Calculated properties

SOGGA predicts that ScAgAl (Amm2) has a density of states within about 0.4 eV of the Fermi level of 0.692 states/eV per atom. r²SCAN+D3(BJ) gives PtIr2CuAl4 (P4mm) a formation energy of -0.8 eV per atom. r2SCAN meta-GGA predicts that Ba2Sr4ZrO8 (I4/mmm) has a formation energy of -3.1 eV per atom. r2SCAN meta-GGA gives ScBiAs₂O₈ (Pnc2) a mean distance from Sc to its 8 nearest neighbours of 2.304 Å. MEAM (force field) gives alpha-Ti (uniaxial strain ε = +1% along [11-20]) (remark: without LO-TO splitting) a highest zone-center phonon frequency of 256 cm⁻¹. HSE06+D3(BJ) predicts that Sn3TeSe5 (P3m1) has a density of states within about 0.2 eV of the Fermi level of 0.058 states/eV per atom. MS-PBEl gives LaTlSSe (P-6m2) a calculated band gap of 2.0 eV. DFT (PBEsol) predicts that Ru₂Rh (C2/c) has an electron-phonon coupling constant λ of 0.379 and an electrons' mean free path at 300 K of 7.666 nm. HSE06 hybrid DFT gives BaSrGa₂Si₂ (P4mm) a formation energy of -0.3 eV per atom. DFT (PBEsol) gives W₂NiSi (P4/mmm) a volume of 14 Å³ per atom. r2SCAN meta-GGA predicts that HfTaGaC (P-3m1) (remark: without LO-TO splitting) has a highest zone-center phonon frequency of 640 cm⁻¹. PBEsol+U predicts that Li₃ScAs₂ (P-3m1) has a density of states within about 0.2 eV of the Fermi level of 0.066 states/eV per atom. DFT (PBEsol) gives CuAgIn₂S₂Se₂ (P1) (remark: without LO-TO splitting) a highest zone-center phonon frequency of 302 cm⁻¹. DFT (PBEsol) gives Lu₂NBi (P4/nmm) a lowest optical phonon at the zone centre (negative if imaginary) of 46.82 cm⁻¹. rev-vdW-DF2 gives Li₃BiS₄ (I-42m) (remark: without LO-TO splitting) a highest zone-center phonon frequency of 408 cm⁻¹. r²SCAN+D3(BJ) gives K₂MgZnAu₂Se₄ (C222) a hole mass (harmonic mean over directions) of 0.436 m_e and a highest zone-centre vibration of the computed cell of 304.8 cm⁻¹. In experiments on V3Sn (cubic, Pm-3n), the formation enthalpy is -66.9 kJ/mol, or -0.173 eV/atom (298 K). BEEF-vdW gives V3Sn (P4/mmm) a formation energy of 0.0 eV per atom. DFT (PBEsol) gives AgIr₂CuAl₄ (P4mm) an elastic constant C33 of 170.1 GPa, an elastic constant C44 of 69.89 GPa, a Poisson's ratio (Hill average) of 0.325, a longitudinal speed of sound in a polycrystal of 5.003 km/s, a transverse speed of sound in a polycrystal of 2.549 km/s and an elastic Debye temperature of 353.5 K. PET-OMat-S (machine-learned potential) gives CaLaAgSeTe₂ (Cmcm) (fixed SrLaAgSeTe₂ cell) a lowest optical phonon at the zone centre (negative if imaginary) of 38.30 cm⁻¹. PBEsol+SOC gives K₄CuP₂S₈ (P-1) a largest spin moment on one atom of 0.330 μB and a largest orbital moment on one atom, in size of 0.021 μB. OFR2 gives BaAgGa₃ (I4mm) a density of states within about 0.2 eV of the Fermi level of 0.414 states/eV per atom. DD-r²SCANH gives Ga₂Te₂BrI (Cm) a calculated band gap of 2.3 eV. mBJ predicts that NaAlP2Se3S3 (P1) has a calculated smallest direct gap of 3.314 eV. r2SCAN meta-GGA gives InAl3AsSb3 (Pm) a calculated band gap of 0.6 eV. HISS predicts that Ta4Nb5 (P-3m1) (on the lattice of Ta4W5) has a density of states within about 0.2 eV of the Fermi level of 1.013 states/eV per atom. HSE06 hybrid DFT predicts that Zr₄RhCu (Cmmm) (fixed Ti₄RhCu cell) (remark: without LO-TO splitting) has a highest zone-center phonon frequency of 323 cm⁻¹. DFT (PBEsol) predicts that In2TaAlB8 (P6/mmm) has a volume of 11 Å³ per atom. Measurements on TaNi2Al (Fm-3m) find a = 5.96 Å. r2SCAN meta-GGA gives L21 TaNi₂Al a lattice constant a of 5.935 Å, a density of 10.34 g/cm³, a mean distance to the nearest neighbour of 2.570 Å, a shortest distance from Al to its first shell of neighbours of 2.570 Å and a longest distance from Al to its first shell of neighbours of 2.570 Å. r2SCAN meta-GGA gives BaIn₂ (Imma) ((001) in-plane biaxial strain of +1.5%) a volume of 33 Å³ per atom. DFT (PBEsol) gives LaTlS2 (R-3m) a bulk modulus of 46 GPa. AM05 predicts that Au₂In (I4/mmm) (remark: without LO-TO splitting) has a highest zone-center phonon frequency of 151 cm⁻¹. DFT-LDA gives CuNiIn3 (P3m1) a volume of 17 Å³ per atom.